Simulation summary

CdSiBr$_{6}$ [R$\bar{3}$, no. 148] by r2SCAN meta-GGA -> volume per atom 27.3 Å3/atom
CsGaTe$_{2}$ [C2/c, no. 15] by DFT (PBEsol) -> volume per atom 39.2 Å3/atom
Ga3AlN3As [Cm] by MACE-MPA-0 (machine-learned potential) -> volume per atom 13.7 Å3/atom
Ti$_{4}$AuAsO$_{2}$ [P$\bar{6}$m2, no. 187] by DFT (PBEsol) -> volume per atom 12.9 Å3/atom
Ba$_{2}$Mg$_{2}$O$_{2}$SeTe [P3m1, no. 156] by SevenNet-0 (machine-learned potential) -> volume per atom 26.6 Å3/atom
TaWSi$_{2}$C$_{4}$ [P3m1, no. 156] by BLYP -> volume per atom 12.5 Å3/atom
B11 TiCu, (100) plane strained biaxially by -2.4% by EAM (force field) -> volume per atom 14.8 Å3/atom [measured: unstrained TiCu (P4/nmm): volume 14.22 Å³/atom (diffraction)]
RbLiCdS$_{2}$ [I$\bar{4}$m2, no. 119] by rMS-RPBEl -> volume per atom 26.3 Å3/atom
ordered LiIn$_{0.5}$Al$_{0.5}$Se$_{0.5}$S$_{1.5}$ [P1, no. 1], (001) plane strained biaxially by -0.8% by BEEF-vdW -> volume per atom 22.3 Å3/atom
InGaAlN$_{3}$ [P3m1, no. 156], (11$\bar{2}$0) plane strained biaxially by -2% by r2SCAN meta-GGA -> volume per atom 12.1 Å3/atom
ZnS [P6$_{3}$mc, no. 186], under 10 GPa pressure by r2SCAN meta-GGA -> volume per atom 17.7 Å3/atom [measured: ZnS (10-layer polytype, P63mc) at ambient pressure: volume 19.76 Å³/atom (diffraction)]
MgCu2S2Se [I-4m2] by PET-MAD-S 1.6 (machine-learned potential) -> volume per atom 20.0 Å3/atom
VFeCoGa [F$\bar{4}$3m, no. 216], (001) plane strained biaxially by -0.8% by SevenNet-0 (machine-learned potential) -> volume per atom 11.8 Å3/atom
β-CuCNS [R3m, no. 160] by PET-OMAD-S (machine-learned potential) -> volume per atom 16.6 Å3/atom [measured: CuCNS (Pbca): volume 16.53 Å³/atom (diffraction)]
Er2ScInO [P4/mmm] by r2SCAN meta-GGA -> volume per atom 20.2 Å3/atom
scheelite-type PbWO$_{4}$ [I4$_{1}$/a, no. 88], initial symmetry C2/c by PET-MAD-S 1.6 (machine-learned potential) -> volume per atom 15.0 Å3/atom [measured: volume 14.87 Å³/atom (1 K, diffraction)]